- ordered In0.5Ga0.5Se0.75S0.25, 2D sheet: PBEsol+D3 (remark: doubtful: it includes the strain energy of another functional's geometry) mixing energy relative to isostructural InGaS2 and InGaSe2 sheets 10.18 meV/atom
- ordered Si1.5Ge0.5C (No. 20), (110) surface, 9.1 Å thick layer: HSE06@PBE VBM depth below vacuum 4.93 eV
- Na3OCl (No. 221), neutral Cl vacancy, 40 atoms per supercell: vdW-DF-C09 calculated maximum gap around the Fermi energy 1.676 eV, calculated energy separation between the highest filled and lowest empty states 0.000 eV
- PtSnS (No. 198): MACE-MPA-0+D3(BJ) (machine-learned potential) volume 19.4 Å³/atom
- ScAl5N6 (No. 146), neutral N vacancy (site 2 of 4), 24 atoms per supercell: rev-vdW-DF2 net spin magnetic moment per cell 0.997 μ_B, max. atomic spin moment m_s 0.295 μ_B
- FeB-type titanium monoboride: LDA ΔH_f -0.90 eV atom⁻¹; vs experiment: formation enthalpy = -160 kJ/mol (298 K)
- Au5Sb (R32), P substituting for Sb, 1 in 4: PET-OMAD-S (machine-learned potential) substitutional energy 0.72 eV
- GaAlO3 (R3c), (11-20) surface, 7.3 Å film: HSE06@PBE calculated electronic band gap 3.96 eV; vs experiment: GaAlO3 (alloy, R-3c): band gap = 6.45 eV (film, XPS energy-loss onset)
- NbWS3Se (No. 1), Te replacing Se (next to 2 Nb and 1 W), site fraction 1/4: r²SCAN+D3(BJ) DOS within ~0.4 eV of E_F 0.400 states/eV per atom
- NaBi3 (No. 221): revTPSS volume 29.4 Å³/atom
- bismuth oxyselenide (No. 139): PBE (remark: doubtful: it includes the strain energy of another functional's geometry) ΔH_f -0.92 eV atom⁻¹; vs experiment: formation enthalpy = -437.7 kJ/mol (298 K, temperature dependence of measured decomposition pressure)
- aluminium nitride (No. 225), (001) surface, 8.1 Å thick layer: PBEsol VBM depth below vacuum 4.89 eV; vs experiment: AlN (P63mc): ionisation energy = 9.5 eV (air-exposed epitaxial film, unchanged after sputter and anneal, synchrotron ARUPS)
- trinickel disulphide (No. 155), (0001) surface, 4.7 Å thick layer: PBEsol surface energy γ 1.54 J/m2
- ordered Sr0.5Ca0.5TiO3 (No. 121), (100) surface, 10.9 Å thick layer: rigid-ion Morse (force field) surface energy γ 1.58 J/m2
- ordered KBr0.5I0.5 (No. 123): HSE06 calculated E_g^dir 4.394 eV
- Mn2ZnAl (No. 123): PBE net magnetization 1.32 μB per atom
- Zr3WRu2Si3 (Amm2): PBE ΔH_f -0.83 eV atom⁻¹
- antifluorite Mg2Ge (Fm-3m), neutral Ge vacancy, 24-atom cell, Mg-rich: MACE-MPA-0+D3(BJ) (machine-learned potential) defect formation energy 1.60 eV
- Al2AsSb (R3m): PBEsol (remark: doubtful) mean electronic dielectric constant ε_∞ 10.88, directionally averaged long-wavelength refractive index 3.299
- CdZnS2 (P3m1), (11-20) surface, 3.9 Å film: PBEsol surface energy γ 0.34 J/m2
- ordered Al0.75Ga0.25As (No. 215): PW91 polycrystalline shear wave velocity 3.185 km s⁻¹, θ_D from elastic constants 367.0 K
- lithium hexafluorostannate (No. 162), (10-10) surface, 17.5 Å thick layer: PBE electron affinity (EA) 3.78 eV
- W2MoSi6 (No. 12), (100) surface, 17.8 Å thick layer: optB86b-vdW DOS within ~0.2 eV of E_F 0.258 states/eV per atom
- tellurium-I, neutral vacancy, 27-atom supercell, elemental reference states: PBE (remark: doubtful) defect formation energy 0.73 eV; vs experiment: Te (P3121): vacancy formation energy = 0.8 eV (single crystal, approximate, from quenched-in acceptor concentration attributed to vacancies, quenching)
- GeSb2Se4 (No. 160), 2D sheet, 1 layer thick: PBE (remark: doubtful: the gap is so narrow that the bands may be crossed or inverted) calculated E_g^dir 0.398 eV
- ordered Hf0.5Ti0.5Si (No. 26), (010) surface, 10.3 Å thick layer: PBE electron work function 3.93 eV
- monoclinic CoGe (C2/m), (100) surface, 11.6 Å film: LDA (remark: doubtful: it includes the strain energy of another functional's geometry) surface energy γ 2.12 J/m2
- MgHfN2 (No. 122), (110) surface, 5.1 Å thick layer: optB88-vdW VBM depth below vacuum 3.81 eV
- ordered Ta0.5Nb0.5P (No. 44): PBE unit-cell parameter a 3.333 angstrom, cell parameter along the b axis 3.347 angstrom, c-axis length 11.42 angstrom, mass per unit volume 8.752 g cm⁻³, avg. NN distance r_NN 2.536 angstrom, shortest interatomic contact 2.536 angstrom
- ordered In0.5Ga0.5S0.5Se0.5 (No. 160), 2D sheet, 3-layer slab: PBE calculated E_g^dir 0.810 eV
- ordered InCl0.5Br0.5 (No. 38), 2D sheet, 1 layer thick: GLLB-SC hole effective mass (harmonic mean over directions) 0.585 mₑ
- Ge3C (P3m1): PBE (remark: doubtful: it includes the strain energy of another functional's geometry) ΔH_f 0.65 eV atom⁻¹